Simulation summary

| Compound | Symmetry | System | Method | Remark | Result | expt. |
|---|---|---|---|---|---|---|
| BaIn4Si3 | P4/mmm | - | PBE | - | lowest optical phonon at the zone centre (negative if imaginary) 38.72 cm⁻¹ | - |
| rhombohedral ordered Sn2.5Ge0.5C2 | R3m | - | rev-vdW-DF2 | - | density of states within about 0.2 eV of the Fermi level 0.318 states/eV per atom | - |
| tetragonal Cu2HfSi4Zr | P4mm | - | PET-OMat-S (machine-learned potential) | - | volume 15.4 Å³/atom | - |
| SrRh2P2 | I4/mmm | - | LDA | - | density of states within about 0.2 eV of the Fermi level 0.641 states/eV per atom | - |
| monoclinic BN2Sc | C2/m | - | PBE | - | density of states within about 0.2 eV of the Fermi level 0.123 states/eV per atom | - |
| tetragonal CuO2Sn | P4mm | - | rev-vdW-DF2 | - | volume 15.5 Å³/atom | - |
| BeS2 | Cccm | - | PBEsol | - | bulk modulus 39 GPa | - |
| orthorhombic ordered Zr0.75Ti0.25N | Pmmm | -0.8% biaxial strain in the (010) plane | PET-OMAD-S (machine-learned potential) | - | energy relative to the unstrained cell 2.710 meV/atom; mean in-plane stress, positive in tension -4.941 GPa | - |
| monoclinic Mo2ReS6 | Cm | -1.5% biaxial strain in the (001) plane | PBE | - | density of states within about 0.2 eV of the Fermi level 0.421 states/eV per atom | - |
| tetragonal MoO6Re | P4/mmm | at 7.5 GPa | PBEsol | - | lattice constant a 3.739 Å; lattice constant c 7.487 Å; density 5.998 g/cm³; mean distance to the nearest neighbour 1.862 Å; mean distance from the Re site to its 6 nearest neighbours 1.863 Å | - |
| trigonal MoN2Nb | P-3m1 | - | MACE-MPA-0 (machine-learned potential) | - | shear modulus (Hill average) 176.3 GPa; Young's modulus (Hill average) 458.9 GPa; elastic constant C11 599.0 GPa; elastic constant C12 274.8 GPa; elastic constant C13 221.7 GPa; elastic constant C33 848.3 GPa | - |
| Sr2RuSnO6 | I4/m | -0.8% biaxial strain in the (001) plane | PBEsol | - | lattice constant a 5.542 Å; lattice constant c 8.167 Å; density 6.501 g/cm³; mean distance to the nearest neighbour 2.102 Å; shortest distance from Sn to its first shell of neighbours 2.038 Å; longest distance from Sn to its first shell of neighbours 2.086 Å | - |
| rhombohedral ordered CuCl0.5I0.5 | R-3m | - | GFN1-xTB (tight binding) | - | calculated smallest direct gap 1.004 eV | - |
| CaCN2 | R-3m | +1% biaxial strain in the (0001) plane | PBEsol | without LO-TO splitting | top optical phonon 2066 cm-1 | unstrained CaCN2 (R-3m): highest zone-centre phonon 2031 cm⁻¹ (powder, IR absorption) |
| tetragonal Ba2FeO6Ta | P4/mmm | spins ferromagnetic | PBEsol | - | net moment 0.43 μB/atom | - |
| trigonal Au2HfO4Pb | P-3m1 | - | MACE-MPA-0 (machine-learned potential) | - | energy of formation -1.43 eV/atom | - |
| α-MnTe | - | - | SevenNet-0 (machine-learned potential) | doubtful: it relaxed to a cell whose proportions differ from the given one's by over 8% | volume 22.9 Å³/atom | volume 25.08 Å³/atom (diffraction) |
| GaS | R-3m | +1.2% biaxial strain in the (0001) plane | r²SCAN+rVV10 | - | energy relative to the unstrained cell 2.796 meV/atom; mean in-plane stress, positive in tension 1.683 GPa | - |
| trigonal CTi | P3m1 | - | rSCAN | doubtful: it includes the strain energy of another functional's geometry | energy of formation -0.06 eV/atom | CTi (NaCl type, Fm-3m): formation enthalpy -184.1 kJ/mol (298 K) |
| trigonal AlC2V | P3m1 | - | PBE | doubtful: it includes the strain energy of another functional's geometry | energy of formation 0.15 eV/atom | - |
| tetragonal GaLiP2Sr | I-4m2 | +1% uniaxial strain along [110] | PBEsol | - | calculated band gap 0.62 eV | - |
| Tl4Ga4SSe7 | Pm | - | rev-vdW-DF2 | - | volume 27.5 Å³/atom | - |
| Ni2In-type FeGeNi | - | - | PET-OMat-S (machine-learned potential) | not the ground state | energy of formation -0.15 eV/atom | - |
| cubic SbTi3 | - | -1.6% uniaxial strain along [001] | PBE | - | density 6.248 g/cm³; mean distance to the nearest neighbour 2.662 Å; shortest distance from Sb to its first shell of neighbours 2.888 Å; longest distance from Sb to its first shell of neighbours 2.925 Å; mean transverse strain 0.464 % | - |